At the r2SCAN+rVV10 level, Pb2HgO3 (C2/c) shows a bulk modulus of 30 GPa.
Experimentally, CoSi (P213) has a bulk modulus of 207 GPa. According to r²SCAN, B20 CoSi (P213) has a bulk modulus of 247 GPa.
At the r²SCAN level, RbSbO3 (Fd-3m) shows a bulk modulus of 130 GPa.
At the r²SCAN level, Zr2Pd2GaBi (I-42d) shows a bulk modulus of 122 GPa.
Measurements on LaPO4 (P21/c) find a bulk modulus of 125 GPa (single crystal, high-pressure single-crystal X-ray diffraction). At the r²SCAN level, monoclinic lanthanum phosphate (P2₁/c) shows a bulk modulus of 116 GPa.
In the lab, ZnSe (F-43m) shows a bulk modulus of 62.4 GPa. At the r²SCAN level, zinc-blende ZnSe (F-43m) shows a bulk modulus of 65 GPa.
At the r2SCAN+rVV10 level, orthorhombic CaHISe (Ima2) shows a bulk modulus of 18 GPa.
At the r²SCAN level, Ca3PbSn2 (P4/mmm) shows a bulk modulus of 42 GPa.
According to r²SCAN, trigonal GaInO₆U (P312) has a bulk modulus of 196 GPa.
According to r²SCAN, monoclinic KNa₂O₄Ta (P2/c) has a bulk modulus of 54 GPa.
At the r²SCAN level, tetragonal AgF₄Na (I4/mcm) shows a bulk modulus of 42 GPa.
At the r²SCAN level, YbAl2ThO6 (Pmn21) shows a bulk modulus of 198 GPa.